Simulation summary

geikielite (MgTiO₃) / BLYP / electronic permittivity 4.65
vacancy-ordered double perovskite Cs₂TeBr₆ / r²SCAN / lattice constant a 11.063 Å [measured: a = 10.873 Å (diffraction)]
braunite Mn₇SiO₁₂ / r2SCAN+D3 (remark: D3 may have made this false) / magnetic moment 1.45 μB/atom
zinc-blende CuCl / GGA-PBEsol (remark: of the electrons alone, at long wavelengths) / refractive index 2.36 / birefringence 0.000 [measured: refractive index 1.88 (single crystal, at 10000 nm, 298 K)]
wakefieldite (YVO₄) / r²SCAN / lattice constant a 7.132 Å / lattice constant c 6.293 Å [measured: a = 7.1, c = 6.27 Å (X-ray diffraction)]
PbVO₃Cl (Pnma, No. 62) / AM05 / computed band gap 2.18 eV [measured: band gap 2.25 eV (powder, diffuse reflectance)]
perovskite KCoF₃ (Pm3̄m, No. 221) / revPBE+D3 / lattice constant a 4.123 Å [measured: a = 4.08 Å (perovskite, cubic or pseudocubic cell)]
Sr₂Co₂O₅ (Ima2, No. 46) / GGA-PBE / lattice constant a 16.286 Å / lattice constant b 5.465 Å / lattice constant c 5.387 Å [measured: a = 15.778, b = 5.574, c = 5.47 Å (diffraction, on the paper's own axes)]
YAu2 (I4/mmm) / MS2 / formation energy -0.85 eV/atom [measured: formation enthalpy -253.8 kJ/mol (high-temperature direct synthesis calorimetry)]
Ni3Ti-type ZrPd₃ / MS2 / formation energy -0.85 eV/atom [measured: formation enthalpy -338 kJ/mol]
brucite Mg(OH)₂ (P3̄m1, No. 164) / r2SCAN+rVV10 / highest phonon at Γ with LO-TO splitting 3817 cm⁻¹
SeO₂ (P4₂/mbc, No. 135) / HSE / formation energy -0.61 eV/atom [measured: formation enthalpy -230 kJ/mol (298 K)]
AlB2-type UB₂ / r²SCAN / lattice constant a 3.086 Å / lattice constant c 4.054 Å [measured: a = 3.131, c = 3.987 Å (AlB2 type)]
beta-Ge₃N₄ / optB86b-vdW / computed least direct gap 1.98 eV
zircon-type ScPO₄ (I4₁/amd, No. 141) / GGA-PBEsol / volume 10.4 Å³/atom [measured: volume 10.50 Å³/atom (diffraction)]
europium iron garnet (Eu₃Fe₅O₁₂) / r2SCANh / spin moment of Eu 5.96 μB / spin moment of Fe 3.97 μB